compound; symmetry; system; measured; method; remark; result
SnH₇N₃O₃; #14; -; -; r2SCAN+D3(BJ); -; directionally averaged hole effective mass (harmonic mean) 2.993 m0
BaYCuS₃; #63; -; -; vdW-DF; doubtful: it includes the strain energy of another functional's geometry; formation energy per atom -2.0 eV/atom
VGe2; P6222; +2% biaxial strain in the (0001) plane; -; MGGAC; doubtful: the average over energy may be far from the value at the Fermi level itself, and can even change the other way; N(E) within ~0.2 eV of EF 0.538 states/eV per atom
Sr₂MgPd₄Sb₃; #115; -; -; v2-sregTM; -; N(E) within ~0.2 eV of EF 0.414 states/eV per atom
ReAu₃Cu; #15; -3% biaxial strain in the (100) plane, other dimensions held; -; HSE12s; -; "N(E) within ~0.2 eV of EF 0.245 states/eV per atom; spin polarisation of the electronic states near the Fermi level 29.16 %; largest atomic spin magnetic moment 2.199 μ_B"
RbBiS₂; #160; -; -; HSE06; -; formation energy per atom -0.8 eV/atom
InAl2GaAs2Bi2; Cm; on the lattice of InAl2GaAs2Sb2; -; r2SCAN; -; calculated band gap 0.2 eV
UPdAs₂; #129; -; -; LDA+SOC; -; net magnetic moment μ 0.2 μB/atom
Al5NPAs3; R3m; -; -; PBEsol; -; cell volume per atom 20 Å^3/atom
BaMnOsO₆; #149; -3% biaxial strain in the (0001) plane; -; r2SCAN; -; calculated band gap 0.0 eV
Zn₂HfSiO₆; #146; -; -; r2SCAN; doubtful; directionally averaged hole effective mass (harmonic mean) 3.879 m0
Mn₃Ag₄In; #139; -; -; PBEsol; not the ground state; formation energy per atom 0.3 eV/atom
Sr3MoS6; C2/m; -; -; SevenNet-0 (machine-learned potential); doubtful: it relaxed to a cell whose proportions differ from the given one's by over 8%; lowest q = 0 optical phonon frequency ν_opt (minus sign if imaginary) 19.54 cm⁻¹
In3AlGaP2As3; Pm; -2.4% uniaxial strain along [001], other dimensions held; -; PBEsol; -; "directionally averaged hole effective mass (harmonic mean) 0.107 m0; strain energy per atom 5.902 meV per atom; uniaxial normal stress (compression negative) -3.141 GPa"
FeBr₃ (iron tribromide); #148; -; ordered moment = 4.9 μB (single crystal, for Fe, 4.8 K, single-crystal neutron diffraction); r2SCAN+rVV10+SOC; -; "largest atomic spin magnetic moment 3.880 μ_B; magnitude of the largest atomic orbital magnetic moment 0.063 μ_B"
Sr₂GeO₂Te₂; #12; at 1.5 GPa; -; HSE06; -; cell volume per atom 22 Å^3/atom
HfSn₂Se₆; #12; -; -; r2SCAN+rVV10; doubtful; directionally averaged hole effective mass (harmonic mean) 0.550 m0
GeBi₂Te₄; #166; R-3m order with 20% unlike pairs; GeBi2Te4 (alloy, R-3m): formation enthalpy = -114 kJ/mol (quantitative DTA); PET-MAD-S 1.6 (machine-learned potential); doubtful: it includes the strain energy of another functional's geometry; formation energy per atom -0.2 eV/atom
C₄H₅BrN₂O; #2; at 1 GPa; C4H5BrN2O (P-1) at ambient pressure: volume = 11.53 Å³/atom (293 K, diffraction); r2SCAN+D3(BJ); -; cell volume per atom 10 Å^3/atom
MnAu₅; #59; +2.4% biaxial strain in the (100) plane; -; PBEsol; -; "a-axis length 3.735 Å; cell parameter along the b axis 8.977 Å; c-axis length 5.983 Å; density 17.21 g/cc; ⟨dNN⟩ 2.787 Å; shortest Mn–neighbor distance in the first coordination shell 2.778 Å"
C₁₄H₄S₁₂; #2; -1% biaxial strain in the (001) plane; -; mTASK; -; conduction-band effective mass 2.54 m0
TaVSi₆C₈; #6; +1.5% uniaxial strain along [100]; -; MACE-MPA-0 (machine-learned potential); -; cell volume per atom 11 Å^3/atom
InTaO₄ (indium orthotantalate); #63; -; -; HSE06; -; calculated band gap 4.7 eV
Y₅CSe₄; #87; -; -; HSE06; -; calculated band gap 0.0 eV
In₂GaPAs₂; #119; -; -; LDA; -; bulk modulus K 67 GPa
CaCo₅; #191; -; -; PBEsol; -; cell volume per atom 13 Å^3/atom
YHfNO₂; #24; -; -; MS2; -; conduction-band effective mass 0.56 m0
Ti₃VTe₆; #148; -; -; PBEsol; -; cell volume per atom 23 Å^3/atom
Pt₂PbSn; #43; -; -; PBEsol; without LO-TO splitting; highest phonon wavenumber at q = 0 (without LO–TO splitting) 194 cm⁻¹
Ca3CdZn2N2As2; Pm; -; -; HSEsol; -; "lowest photon energy hν with α ≥ 10 μm⁻¹ 2.135 eV; reflectivity R(λ = 589 nm) 32.23 %; optical constant n at 589 nm 3.565; optical constant k at λ = 589 nm 0.447; optical constant n at 193 nm 1.572; optical constant k at λ = 193 nm 1.863"
Sr2Au3Ag4; Fmmm; -; -; r2SCAN; doubtful: it includes the strain energy of another functional's geometry; formation energy per atom -0.3 eV/atom
SrTiO₃ (strontium titanium trioxide); #74; -; -; evGW@r2SCAN; -; median photon energy hν for optical transitions 8.732 eV